Calculated properties

orthorhombic Al<sub>4</sub>O<sub>5</sub> [Cmcm]; MACE-MPA-0 (machine-learned potential); atomic volume: 9.9 A^3/atom
SrCaTiO4 [I4mm], -2% biaxial strain in the (001) plane; RPBE; reciprocal of the direction-averaged inverse hole effective mass: 1.512 m_0
orthorhombic RhTe<sub>2</sub> [Pnnm], uniaxial [010] strain of +1%; PET-OMat-S (machine-learned potential); atomic volume: 24.5 A^3/atom [measured: unstrained RhTe2 (Pa-3): volume = 22.27 Å³/atom (diffraction)]
monoclinic SnCdO<sub>3</sub> [C2/m], +0.8% (100) biaxial strain; GGA-PBEsol (remark: doubtful); reciprocal of the direction-averaged inverse hole effective mass: 3.383 m_0
CdZnTe2 [P3m1], at 6 GPa; HSE06@PBE; calculated E<sub>gap</sub>: 1.93 eV
monoclinic Co<sub>4</sub>GeSi<sub>3</sub> [P2<sub>1</sub>], at a pressure of 7.5 GPa; GGA-PBE; largest Co–ligand distance in the first coordination shell: 2.786 angstrom; relative volume change: -3.336 %
monoclinic W<sub>4</sub>S<sub>3</sub>Se<sub>5</sub> [Cm], -0.75% (100) biaxial strain; PBE+D3(BJ); cell length a: 25.78 angstrom; unit cell dimension b: 3.208 angstrom; lattice parameter c: 5.553 angstrom; calculated density: 9.083 g/cm³; mean nearest-neighbour distance: 2.457 angstrom; minimum first-shell distance around Se: 2.525 angstrom
monoclinic GeHf<sub>3</sub>O<sub>8</sub> [C2], under +3.38% shear between [001] and [010]; WC (remark: doubtful: it includes the strain energy of another functional's geometry); strain energy: 1.838 meV atom⁻¹
rhombohedral Zn<sub>6</sub>TeSe<sub>5</sub> [R32]; GGA-PBE; E<sub>form</sub>: -0.34 eV per atom
monoclinic Si<sub>4</sub>GeC<sub>2</sub>Sn [Pm], Pm atomic arrangement with 57% mixed pairs; DFT-LDA; electronic density of states near the Fermi level (within about 0.4 eV): 0.166 states/eV per atom
HfZr3O8 [P-42m]; GGA-PBE (remark: doubtful); reciprocal of the direction-averaged inverse hole effective mass: 1.518 m_0
tetragonal AlCoAg<sub>2</sub> [P4/mmm], at a pressure of 6 GPa; EAM (force field); atomic volume: 14.9 A^3/atom
dhcp Pd, ε<sub>biax</sub> = +3% in the (0001) plane, all other strains zero; WC; electronic density of states near the Fermi level (within about 0.2 eV): 2.419 states/eV per atom; avg. Fermi velocity v<sub>F</sub>: 2.038 10⁵ m/s
C15 HfZn2 [Fd-3m]; GGA-PBE; calculated density: 10.36 g/cm³; mean nearest-neighbour distance: 2.747 angstrom; cell length a: 7.346 angstrom; avg. NN distance at the Hf site (16 neighbors): 3.079 angstrom [measured: a = 7.32 Å (diffraction)]
tetragonal Co<sub>2</sub>Zr<sub>7</sub>Hf<sub>2</sub>As<sub>4</sub> [P4/mbm]; GGA-PBE; net spin moment: 0.00 μB per atom
triclinic Sn<sub>3</sub>PtP<sub>2</sub> [P1], -2.4% (001) biaxial strain; GGA-PBE; electronic density of states near the Fermi level (within about 0.4 eV): 0.154 states/eV per atom
1T-HfS<sub>2</sub> [P-3m1], +1% (0001) biaxial strain; PBE+D3(BJ); ε(0): 30.1 [measured: unstrained HfS2 (CdI2 type, P-3m1): static permittivity = 23.1 (in the basal plane, 298 K, infrared reflectance)]
orthorhombic Zr<sub>2</sub>HfSe<sub>6</sub> [Immm]; MACE-MPA-0 (machine-learned potential) (remark: doubtful: it relaxed to a cell whose proportions differ from the given one's by over 8%); lowest optical-branch frequency at the BZ center (negative for an imaginary mode): 55.52 cm^-1
orthorhombic Zr<sub>2</sub>LaKO<sub>6</sub> [Amm2]; rVV10+U; calculated minimum vertical band gap: 3.442 eV
tetragonal In<sub>5</sub>P<sub>4</sub>As [I-4m2], -1.5% (001) biaxial strain; GGA-PBE; atomic volume: 26.7 A^3/atom
rock-salt VN [Fm-3m]; CHGNet 0.3.0 (machine-learned potential); ν<sub>H</sub>: 0.473; longitudinal sound velocity v<sub>l</sub> (polycrystalline): 6.201 km s⁻¹; polycrystalline transverse sound velocity: 1.413 km s⁻¹; θ<sub>D</sub> from elastic constants: 232.9 K [measured: Debye temperature = 420 K (calorimetric); VN (Fm-3m): Poisson's ratio = 0.256 (film, VRH average of measured elastic constants)]
VNaSi<sub>2</sub>O<sub>6</sub> pyroxene; r2SCAN meta-GGA; calculated E<sub>g</sub> sampled on the k-grid (possibly larger than the full-zone gap, set to 0 when less than 0.1 eV): 0.99 eV
tetragonal TiPbO<sub>3</sub> [P4mm], +3% (110) biaxial strain; GGA-PBE; calculated minimum vertical band gap: 2.267 eV
rhombohedral WHfLi<sub>2</sub>O<sub>6</sub> [R3], uniaxial [0001] strain of +3.6%; HSE06@PBE; calculated minimum vertical band gap: 4.817 eV